Computed values

As measured, SnBa3O (Pm-3m) has a volume of 32.34 Å³/atom (diffraction). Calculations on antiperovskite SnBa₃O with SevenNet-l3i5 (machine-learned potential) yield a volume of 34 Å³ per atom. With OFR2, we obtain for ZrCuGa (P63/mmc) a volume of 16 Å³ per atom. With r2SCAN meta-GGA, we obtain for rhombohedral Pb₂Sn₂SSeTe₂ (R3̄m) (4 + 4 superlattice) a volume of 30 Å³ per atom. In the lab, KCl (Fm-3m) shows a volume of 31.08 Å³/atom (298 K, diffraction). With r2SCAN meta-GGA, we obtain for rock-salt KCl (Fm-3m) a volume of 31 Å³ per atom. Calculations on cubic InCo₂Cr (Fm3̄m) with PET-OMat-S (machine-learned potential) yield a volume of 13 Å³ per atom. Experimentally, GaPd (P213) has a volume of 14.68 Å³/atom (295 K, diffraction). Calculations on cubic GaPd (Pm3̄m) with TM yield a volume of 15 Å³ per atom. Calculations on monoclinic Ga₂Al₂WCrTi₄ (Pm) (4 + 4 superlattice) with r2SCAN meta-GGA yield a volume of 16 Å³ per atom. With TM, we obtain for tetragonal Pt₂CrV (P4/mmm) (1 + 1 superlattice) a volume of 14 Å³ per atom.